| crystal | space group | system | method | remark | result | experiment |
|---|---|---|---|---|---|---|
| Sn3STe2 | #164 | uniaxially strained by +2% along [0001] | DFT-PBEsol | - | mean transverse strain -0.633 % | - |
| LaNi5 | P6/mmm | on the lattice of LaZn5 | DFT-PBE | - | net moment 0.3 μB/atom | - |
| B4PSb3 | #8 | - | DFT-PBEsol | - | density 5.638 g/cm³; mean distance to the nearest neighbour 2.110 Å; lattice constant a 13.27 Å; lattice constant b 3.559 Å; lattice constant c 6.173 Å; β of the conventional cell 117.4 ° | - |
| MgLaLuO4 | #107 | under an applied pressure of 9 GPa | DFT-PBEsol | - | volume 12 Å³/atom | - |
| NaAgCr3O7 | #69 | - | PBE+U | - | net moment 0.5 μB/atom | - |
| Nb2MnSi6 | #21 | +3% isotropic strain within the (001) plane | MACE-MPA-0 (machine-learned potential) | - | volume 14 Å³/atom | - |
| MoSSe | - | two-dimensional structure, uniaxial Δa/a0 = +1.2%, with a the shortest lattice vector | DFT-PBE | doubtful | electron affinity 3.8 eV | - |
| TlSbI4 | #65 | - | DFT-PBEsol | without LO-TO splitting | top optical phonon 148 cm-1 | - |
| Zr5C2N3 | #166 | - | PET-OMAD-S (machine-learned potential) | - | energy of formation -1.6 eV/atom | - |
| ordered GaAs0.2Sb0.8 | #44 | uniaxially strained by +0.75% along [100] | PBE+D3 | doubtful: the gap is so narrow that the bands may be crossed or inverted | theoretical band gap 0.0 eV | unstrained GaAs0.2Sb0.8 (alloy, F-43m): band gap 0.68 eV (polycrystal, 300 K, optical) |
| GaAl4P4As | #160 | under an applied pressure of 6 GPa | GFN1-xTB (tight binding) | - | volume 20 Å³/atom | - |
| Ti2TaMoSe8 | Pmm2 | -1.2% biaxial strain in the (010) plane | r²SCAN+rVV10 | - | density of states within about 0.4 eV of the Fermi level 0.434 states/eV per atom | - |
| Mo | Im-3m | - | PBE+rVV10L | - | volume 16 Å³/atom | volume 15.58 Å³/atom (diffraction) |
| CaSn3Se2S2 | #123 | +2% biaxial (001) strain at constant perpendicular cell length | PET-OMAD-S (machine-learned potential) | - | energy relative to the unstrained cell 8.157 meV/atom; mean in-plane stress, positive in tension 2.537 GPa | - |
| Sn7Si5 | #156 | -1% isotropic strain within the (0001) plane | PET-OMAD-S (machine-learned potential) | - | volume 28 Å³/atom | - |
| Al2InGaS6 | R3 | at 6 GPa | DFT-PBEsol | - | volume 17 Å³/atom | - |
| Sn3S5Se | P3m1 | - | PBE+D3(BJ) | without LO-TO splitting | top optical phonon 346 cm-1 | - |
| TiVO3 | #161 | - | DFT-PBE | - | volume 10 Å³/atom | - |
| ordered Ta0.5Nb0.5B | #166 | - | WC | - | theoretical band gap 0.0 eV | - |
| ZrNbCN | #160 | +1% isotropic strain within the (0001) plane | DFT-PBE | - | volume 12 Å³/atom | - |
| PbH2GeO4 | I-42d | at 6 GPa | HSE06@PBE | - | theoretical smallest direct gap 5.337 eV | - |
| Sr2HfZrO6 | #127 | +2.4% isotropic strain within the (001) plane | AM05 | - | theoretical smallest direct gap 3.623 eV | - |
| MnGeO4 | #65 | +2% isotropic strain within the (001) plane | DFT-PBE | - | longest distance from Ge to its first shell of neighbours 1.998 Å; strain normal to the (001) plane -1.102 % | - |
| TaW6 | Fmmm | -1% biaxial strain in the (010) plane | DFT-PBEsol | - | density of states within about 0.2 eV of the Fermi level 0.395 states/eV per atom | - |
| Ni3AuCu2Sn2 | #6 | - | DFT-r2SCAN | - | density of states within about 0.2 eV of the Fermi level 0.495 states/eV per atom | - |
| SeS | #1 | P1 chemical order, 67% hetero-pairs | PET-MAD-S 1.6 (machine-learned potential) | doubtful: it includes the strain energy of another functional's geometry | energy relative to the C2 order with 100% unlike pairs -9.384 meV/atom | - |
| Ti2NbN3 | #139 | +1.5% isotropic strain within the (001) plane | DFT-r2SCAN | - | density of states within about 0.2 eV of the Fermi level 0.445 states/eV per atom; energy relative to the unstrained cell 8.985 meV/atom; mean in-plane stress, positive in tension 9.644 GPa | - |
| YSiGeNbO8 | #119 | - | DFT (LDA) | - | lattice constant a 6.663 Å; lattice constant c 6.024 Å; density 5.098 g/cm³; mean distance to the nearest neighbour 1.752 Å | - |
| Ru3CoAl6 | #156 | +1% strain along [1-100], no Poisson relaxation | DFT-PBEsol | - | mean distance to the nearest neighbour 2.475 Å; shortest distance from Ru to its first shell of neighbours 2.464 Å; longest distance from Ru to its first shell of neighbours 2.859 Å | - |
| Sc2ZnSnO6 | P-6m2 | at 8 GPa | DFT-HSE06 | - | theoretical smallest direct gap 1.890 eV | - |
| TaW3Si3Ge | Pmm2 | -2.4% biaxial strain in the (100) plane, other dimensions held | DFT-PBEsol | - | mean distance to the nearest neighbour 2.563 Å; shortest distance from Ta to its first shell of neighbours 2.617 Å; longest distance from Ta to its first shell of neighbours 2.903 Å | - |
| YTe | P-6m2 | - | PET-OMAD-S (machine-learned potential) | - | elastic constant C44 54.27 GPa | - |